Simulation summary

SnSSe, sheet | PET-MAD-S 1.6+D3(BJ) (machine-learned potential) | average in-plane Young's modulus Y_2D 62.76 N/m
orthorhombic Al8Co2MgCa (Cmmm, #65), +2% equibiaxial strain in (001) | PBEsol (remark: doubtful: it includes the strain energy of another functional's geometry) | strain-induced change in total energy 9.674 meV/atom
rutile GeO2 (P42/mnm, #136) | PW91 (remark: doubtful: it includes the strain energy of another functional's geometry) | relative energy vs. the Fd-3m polymorph -191.5 meV/atom
orthorhombic Ga5BAs6 (Pmm2, #25) | revPBE+D3 (remark: doubtful: it includes the strain energy of another functional's geometry) | E_form -0.25 eV/atom
orthorhombic Fe2Mn (Fmmm, #69), shear strain of +1.5% between the [001] and [100] directions | LAK | magnetic moment 2.83 μB per atom
rhombohedral Zn2Cu3 (R-3m, #166) | PET-MAD-S 1.6 (machine-learned potential) | minimum optical phonon frequency ω_min at the Γ point (imaginary modes negative) 48.84 cm⁻¹
orthorhombic MoWTa (Fmm2, #42), under uniaxial strain of -1.5% in the [100] direction | PBE | largest Mo–ligand distance in the first coordination shell 2.796 Å | mean ε_trans 0.447 %
hexagonal SnMgLi (P63/mmc, #194) | PET-OMAD-S (machine-learned potential) | bulk modulus 36 GPa
rhombohedral GeSi7 (R3m, #160), -1.6% equibiaxial strain in (0001) | PBEsol | computed band gap 0.27 eV
CdS (P3m1) | LDA | V/N 24.1 Å^3/atom; vs experiment: CdS (F-43m): volume 24.81 Å³/atom (diffraction)
rhombohedral SnHgSiO (R3m, #160) | PBE | minimum optical phonon frequency ω_min at the Γ point (imaginary modes negative) -47.49 cm⁻¹
trigonal ZnMgO2 (P3m1, #156), shear strain of +4.5% between the [1-100] and [11-20] directions | PBE+U | computed direct gap E_g,dir 2.176 eV; vs experiment: ZnMgO2 (alloy, P63mc): band gap 4.5 eV (film)
monoclinic WTaSSe3 (Pm, #6), +3% [100] uniaxial strain, lateral dimensions fixed | r2SCAN+D3(BJ) | avg. NN distance r_NN 2.505 Å | minimum first-shell coordination distance d_min of W 2.433 Å | largest W–ligand distance in the first coordination shell 2.586 Å
Pb4SSeTe2 (C2/m), +0.75% uniaxial strain along [100] | LDA | computed band gap 0.26 eV
TiMoSe2Te2 (P-6m2) | PBE+D3(BJ) | ρ 6.941 g cm⁻³ | avg. NN distance r_NN 2.645 Å | a 3.404 Å | unit-cell edge length c 13.28 Å | ⟨d⟩ from the Ti site to its 6 NNs 2.735 Å
orthorhombic Co3Pd (Cmmm, #65) | EAM (force field) | shear modulus (VRH average) 58.60 GPa | Young's modulus E in the Hill approximation 158.1 GPa | ν_H 0.349 | aggregate compressional wave velocity V_P 5.141 km/s | polycrystalline shear wave velocity 2.475 km/s | Debye temperature from elastic constants 358.9 K
Ba2ZrTiO6 (P4/mmm), +2% uniaxial strain along [001] | PET-MAD-S 1.6+D3(BJ) (machine-learned potential) | strain-induced change in total energy 4.382 meV/atom | applied uniaxial stress (σ > 0 for tension) 4.974 GPa
trigonal Sc2TeSe (P3m1, #156) | optB88-vdW | V/N 25.3 Å^3/atom
rhombohedral PdNi (R-3m, #166) | LDA (VWN) | electronic DOS in a window of about ±0.2 eV centered on the Fermi energy 1.668 states/eV per atom | mean magnitude of the group velocity on the Fermi surface 2.859 10⁵ m/s | spin polarization around the Fermi energy -73.19 % | highest spin moment of any atom 0.778 μB
NiAl2 (P-3m1), +1.5% biaxial strain in the (0001) plane | r2SCAN | out-of-plane strain normal to (0001) -0.510 %
rhombohedral Li2SbAsO6 (R-3, #148), R-3 chemical order, 100% hetero-pairs | r2SCAN (remark: doubtful) | harmonic average of the effective mass of holes over crystal directions 3.315 m0
rhombohedral Cu3AgO2 (R-3m, #166) | GW (G0W0 from PBE) | computed band gap 1.39 eV
rhombohedral Cu4FeCrGe2 (R-3m, #166) | PBE | computed band gap 0.00 eV
orthorhombic TaPt2Si (Pmc21, #26), under uniaxial strain of -0.75% in the [001] direction | PBE | electronic DOS in a window of about ±0.2 eV centered on the Fermi energy 0.482 states/eV per atom | strain-induced change in total energy 0.239 meV/atom | applied uniaxial stress (σ > 0 for tension) -0.928 GPa